DFT results

We ran DFT-r2SCAN on ordered Cd$_{0.2}$Hg$_{0.8}$Se$_{0.6}$Te$_{0.4}$ [Imm2, No. 44] ((001)-plane biaxial strain: +1.6%) (remark: without LO-TO splitting) and found that its top zone-centre optical mode is 164 cm⁻¹.

When LiNbO3-type MgO$_3$Si (pressure: 4.5 GPa) is calculated with DFT-r2SCAN (remark: without LO-TO splitting), the top zone-centre optical mode is 880 cm⁻¹. When MgO3Si (R-3) at ambient pressure is measured, the highest zone-centre phonon is 802 cm⁻¹ (powder, 293 K, Raman spectroscopy).